{"formula": "monoclinic SrCu2N2", "sg": "P2/m", "case": "-0.75% biaxial strain in the (010) plane", "xc": "PBEsol", "lattice parameter a [angstrom]": 4.026, "b-axis length [angstrom]": 3.322, "unit-cell edge length c [angstrom]": 5.350, "theoretical density [g/cm^3]": 5.958, "mean distance to the closest neighbouring atom [angstrom]": 2.026, "minimum first-shell distance around N [angstrom]": 1.832}
{"formula": "orthorhombic ScAuZn", "sg": "Cmcm", "xc": "PET-OMat-S (machine-learned potential)", "Voigt–Reuss–Hill shear modulus [GPa]": 34.20, "modulus of elasticity (Hill average) [GPa]": 91.75, "Hill-averaged Poisson ratio": 0.341, "longitudinal wave speed cL in a polycrystal [km s⁻¹]": 3.928, "isotropic aggregate VS [km s⁻¹]": 1.928, "θD from the mean sound velocity [K]": 243.8}
{"formula": "ScNbO4", "sg": "P-4m2", "case": "on the lattice of YNbO4", "xc": "B3LYP", "computed energy gap [eV]": 3.6, "experiment": "unstrained ScNbO4 (monoclinic wolframite-type, P2/c): band gap = 4.8 eV (powder, UV-vis diffuse reflectance)"}
{"formula": "rhombohedral CrMnTe2", "sg": "R3m", "xc": "PET-OMat-S (machine-learned potential)", "V/N [A^3/atom]": 30}
{"formula": "monoclinic Sc4Ga3BN8", "sg": "Pm", "case": "at 6 GPa", "xc": "PBE", "remark": "doubtful", "hole eff. mass (directional harmonic avg.) [mₑ]": 1.511}
{"formula": "WVO4", "sg": "Cmmm", "xc": "PBE", "heat of formation [eV atom⁻¹]": -2.2}
{"formula": "monoclinic hafnium oxide", "sg": "P2_1/c", "case": "-1.5% biaxial strain in the (100) plane", "xc": "HSE06@PBE", "computed energy gap [eV]": 5.8, "experiment": "unstrained HfO2 (P21/c): band gap = 5.9 eV"}
{"formula": "PdPtSi2", "sg": "Pmn21", "case": "+3% biaxial strain in the (001) plane, other dimensions held", "xc": "r2SCAN", "mean distance to the closest neighbouring atom [angstrom]": 2.443, "minimum first-shell distance around Pd [angstrom]": 2.428, "largest Pd–ligand distance in the first coordination shell [angstrom]": 2.982}
{"formula": "rhombohedral ScInH2F2", "sg": "R3m", "xc": "revTPSS", "remark": "doubtful: it includes the strain energy of another functional's geometry", "heat of formation [eV atom⁻¹]": -1.5}
{"formula": "tetragonal Fe3Pt2Mn3", "sg": "P-4m2", "xc": "PET-OMat-S (machine-learned potential)", "remark": "not the ground state; without LO-TO splitting", "highest Γ-point phonon frequency [cm^-1]": 242}
{"formula": "tetragonal Sr2TiNbO6", "sg": "P4/mmm", "case": "-1% biaxial strain in the (001) plane", "xc": "PBE", "lattice strain Δd/d0 of the (001) planes [%]": 0.583}
{"formula": "rhombohedral SrAl2ZrO6", "sg": "R32", "xc": "B3LYP", "computed energy gap [eV]": 5.5}
{"formula": "tetragonal bilayer strontium ruthenate", "sg": "I4/mmm", "xc": "PET-OMat-S (machine-learned potential)", "V/N [A^3/atom]": 13, "experiment": "volume = 12.96 Å³/atom (diffraction)"}
{"formula": "trigonal In3P2As", "sg": "P3m1", "xc": "r2SCAN", "theoretical density [g/cm^3]": 5.000, "mean distance to the closest neighbouring atom [angstrom]": 2.571, "lattice parameter a [angstrom]": 4.223, "unit-cell edge length c [angstrom]": 10.35, "average distance from the In site to its 4 nearest neighbors [angstrom]": 2.587}
{"formula": "rhombohedral Li4PdCdPb2", "sg": "R3m", "xc": "PBE", "theoretical density [g/cm^3]": 7.135, "mean distance to the closest neighbouring atom [angstrom]": 2.803, "lattice parameter a [angstrom]": 4.757, "unit-cell edge length c [angstrom]": 23.55, "average distance from the Pb site to its 14 nearest neighbors [angstrom]": 3.121}
{"formula": "Ca3SnO", "sg": "Pm-3m", "case": "on the lattice of Sr3SnO", "xc": "optB86b-vdW", "bulk modulus B0 [GPa]": 22}
{"formula": "tetragonal rubidium tetrafluoroaluminate", "sg": "P4/mbm", "xc": "r2SCAN", "V/N [A^3/atom]": 14, "experiment": "volume = 13.75 Å³/atom (diffraction)"}
{"formula": "ScY2AlO6", "sg": "R3", "xc": "B3LYP", "computed Eg^dir [eV]": 6.789}
{"formula": "rhombohedral Mg2SnGeO6", "sg": "R3", "case": "+2.25% shear strain between [0001] and [11-20]", "xc": "HSE06@PBE", "computed energy gap [eV]": 4.6}
{"formula": "hexagonal Co2MoVP4", "sg": "P-6m2", "xc": "LDA", "lattice parameter a [angstrom]": 3.234, "unit-cell edge length c [angstrom]": 10.92, "theoretical density [g/cm^3]": 6.521, "mean distance to the closest neighbouring atom [angstrom]": 2.265}
{"formula": "cubic perovskite strontium zirconate", "xc": "revPBE", "average electron effective mass [mₑ]": 0.52}
{"formula": "tetragonal Li2MnFeO4", "sg": "I-4m2", "case": "+2% uniaxial strain along [110]", "xc": "PBE", "V/N [A^3/atom]": 9}
{"formula": "hexagonal Lu3Ni7B2", "sg": "P6_3/mmc", "xc": "PBE", "maximum local spin moment [μB]": 0.000}
{"formula": "orthorhombic Ca5Ga2As6", "sg": "Pbam", "case": "at 2 GPa", "xc": "PBEsol", "computed energy gap [eV]": 0.0}